Computed values

crystal & space group & theory & V/N [Å³/atom] & observed \\
\hline
PaCeSe$_{3}$ & Pnma & r2SCAN+rVV10 & 26 & - \\
AmICl & Pnma & r2SCAN+rVV10 & 29 & - \\
CaMgAg4 & P6/mmm & r²SCAN & 21 & - \\
Au$_{2}$Sr$_{2}$Ba$_{3}$ & C2/m & r²SCAN & 44 & - \\
CuNaPO$_{4}$ & P2$_{1}$/c & r²SCAN & 11 & volume = 10.92 Å³/atom (297 K, diffraction) \\
C$_{11}$H$_{16}$Cl$_{3}$N$_{5}$Pd & P$\bar{1}$ & r2SCAN+rVV10 & 10 & - \\
ScCo$_{3}$Tl$_{2}$F$_{12}$ & C2/m & r2SCAN+U & 16 & - \\
ordered Ta$_{0.5}$Nb$_{2.5}$W$_{2}$ & P4/mmm & r²SCAN & 17 & - \\
K$_{2}$Rb$_{2}$F$_{5}$ & Cmce & r²SCAN & 19 & - \\
CoSc$_{5}$ & C2/m & r²SCAN & 22 & - \\
Sr4RhSn & C2/c & r²SCAN & 36 & - \\
Y8PtAs3Te4 & R-3m & r2SCAN+rVV10 & 27 & - \\
SnPd$_{8}$Sb$_{2}$ & Cm & r²SCAN & 17 & - \\
Al$_{5}$Pt$_{2}$La & Immm & r²SCAN & 19 & - \\
Li$_{2}$HPO$_{3}$·H$_{2}$O & P2$_{1}$/c & r2SCAN+rVV10 & 9 & - \\
PtNiFeTi & Pmmm & r²SCAN & 13 & - \\
Co$_{3}$Fe$_{3}$Ge$_{2}$ & Pmmm & r²SCAN & 12 & - \\
K3Fe2Se4 & Pnma & r2SCAN+rVV10 & 27 & volume = 28.14 Å³/atom (diffraction) \\
IrRh$_{2}$Sc & Cmmm & r²SCAN & 15 & - \\
CuCa$_{2}$N & Cmcm & r²SCAN & 19 & - \\
BiSr$_{2}$GeSe$_{5}$ & Cmc2$_{1}$ & r2SCAN+rVV10 & 28 & - \\
KLiS2O7 & P-1 & r²SCAN & 13 & - \\
AlGa$_{4}$IrY & P4/mmm & r²SCAN & 18 & - \\
NpU$_{2}$Cs$_{3}$Se$_{6}$ & C2/m & r2SCAN+rVV10 & 34 & - \\
Pd$_{6}$MnGe & P4/mmm & r²SCAN & 15 & - \\
Ba3F8 & Cm & r²SCAN & 18 & - \\
GaCo$_{3}$Ta$_{2}$ & P6$_{3}$/mmc & r²SCAN & 14 & - \\
RuCoHfSc & P4mm & r²SCAN & 16 & - \\
Ti4TaIn3 & I4/mmm & r²SCAN & 18 & - \\
AlPtV$_{6}$ & Pm$\bar{3}$ & r²SCAN & 14 & - \\
ZnAu$_{4}$Ca$_{2}$Si$_{3}$ & P$\bar{4}$m2 & r²SCAN & 19 & - \\
FeY$_{3}$Se & P2$_{1}$/m & r²SCAN & 25 & - \\